Simulation summary

TiGeO4 (No. 65) | r2SCAN meta-GGA | unit cell dimension a: 6.388 Å | b: 6.425 Å | cell length c: 2.902 Å | mass density: 5.144 g/cm³ | avg. NN distance r_NN: 1.909 Å | minimum distance from O to its nearest neighbors: 1.897 Å
SrTiN2 (No. 129) | r2SCAN meta-GGA | unit cell dimension a: 3.884 Å | cell length c: 7.719 Å | mass density: 4.663 g/cm³ | avg. NN distance r_NN: 2.081 Å [lab value: a = 3.88, c = 7.699 Å (powder X-ray diffraction)]
Al3As2Sb (No. 119), +1.5% biaxial strain in the (110) plane | r2SCAN meta-GGA | unit cell dimension a: 4.138 Å | cell length c: 17.77 Å | mass density: 3.848 g/cm³ | avg. NN distance r_NN: 2.523 Å | minimum distance from Sb to its nearest neighbors: 2.639 Å | maximum first-shell Sb–neighbour separation r_max: 2.639 Å
Y6Zn2AlIn3 (I4mm) | r2SCAN meta-GGA | unit cell dimension a: 5.120 Å | cell length c: 22.60 Å | mass density: 5.805 g/cm³ | avg. NN distance r_NN: 3.147 Å